Task: estimate the HSE06 result for Rb3K2LiBi2 in R-3m, #166.
Answer: average volume per atom 42.2 Å³ per atom

Q: What does r2SCAN give for Pd3Cu in P63/mmc?
A: The average volume per atom is 14.2 Å³ per atom.

Task: estimate the BEEF-vdW result for MnCu3In4 in I4/mmm, #139.
Answer: average volume per atom 18.2 Å³ per atom

Q: What does MS0 give for Cs3TaS2Se2 in Fmm2, #42?
A: The average volume per atom is 40.2 Å³ per atom.

Q: What does LDA give for NiPdCu4Zn6 in I4/mmm?
A: The average volume per atom is 11.9 Å³ per atom.

Task: estimate the PBEsol result for Mn6AlGa2B6 in C2/m, #12.
Answer: average volume per atom 9.0 Å³ per atom

Q: What does r2SCAN give for La2ZnVO6 in R-3?
A: The average volume per atom is 12.0 Å³ per atom.

Q: What does PET-OMAD-S (machine-learned potential) give for Rh4As4TeSe3 in R3?
A: The average volume per atom is 17.9 Å³ per atom.

Task: estimate the BEEF-vdW result for Ti2MoCr3 in P4/mmm.
Answer: average volume per atom 13.8 Å³ per atom

Q: What does r2SCAN give for Li3NbO4 in Pmn2_1, #31?
A: The average volume per atom is 11.1 Å³ per atom.
Experimentally, Li3NbO4 (C2/m) has a volume of 9.39 Å³/atom (20 K, diffraction).

Task: estimate the PBEsol result for MnAl in Pmma, #51.
Answer: average volume per atom 12.8 Å³ per atom

Task: estimate the PBEsol result for RhPt2Zn in I4/mmm, #139.
Answer: average volume per atom 14.2 Å³ per atom

Task: estimate the optB88-vdW result for Li2BeGe in Imm2, #44.
Answer: average volume per atom 12.5 Å³ per atom

Task: estimate the BEEF-vdW result for TaMnNi5Rh in Pmmm.
Answer: average volume per atom 12.5 Å³ per atom

Q: What does r2SCAN give for Sr5Si4 in C2/m, #12?
A: The average volume per atom is 29.5 Å³ per atom.

Q: What does PET-OMAD-S (machine-learned potential) give for CuPS in Pnma?
A: The average volume per atom is 16.9 Å³ per atom.

Task: estimate the r2SCAN result for Y3NiCu2Al3 in P-62m.
Answer: average volume per atom 18.8 Å³ per atom

Q: What does PBEsol give for Ti3MnO8 in Cm, #8?
A: The average volume per atom is 11.5 Å³ per atom.

Q: What does PBEsol give for Y6Zn3Si2Ge in C2/m, #12?
A: The average volume per atom is 21.2 Å³ per atom.

Q: What does MACE-MPA-0 (machine-learned potential) give for Zn3Al in P4/mmm, #123?
A: The average volume per atom is 15.6 Å³ per atom.

Q: What does r2SCAN give for Cs3K2CuSb2 in C2/m?
A: The average volume per atom is 40.3 Å³ per atom.

Task: estimate the r2SCAN result for Ti2TaSiGe5 in C2, #5.
Answer: average volume per atom 15.5 Å³ per atom

Task: estimate the PBEsol result for FeRhPdZn in F-43m, #216.
Answer: average volume per atom 13.3 Å³ per atom

Q: What does r2SCAN give for Sc4MoWO12 in Amm2?
A: The average volume per atom is 12.3 Å³ per atom.

Task: estimate the r2SCAN result for SrMg5Te6 in C2/m, #12.
Answer: average volume per atom 28.2 Å³ per atom

Q: What does r2SCAN give for Li4PtO4 in I4/m, #87?
A: The average volume per atom is 9.8 Å³ per atom.

Q: What does HSE06 give for Mg2SiGePAs3 in P1, #1?
A: The average volume per atom is 23.3 Å³ per atom.

Task: estimate the PBEsol result for Cd3BPO7 in Cm, #8.
Answer: average volume per atom 13.1 Å³ per atom

Q: What does PBEsol give for LaScCu3Ni in P3m1, #156?
A: The average volume per atom is 17.2 Å³ per atom.

Q: What does PET-OMat-S (machine-learned potential) give for Au3AgCu2 in P4/mmm?
A: The average volume per atom is 15.9 Å³ per atom.

Task: estimate the r2SCAN result for HfZrTiNi4As4 in Pm, #6.
Answer: average volume per atom 15.4 Å³ per atom

Q: What does r2SCAN give for Sn6SiGe3 in Imm2, #44?
A: The average volume per atom is 29.5 Å³ per atom.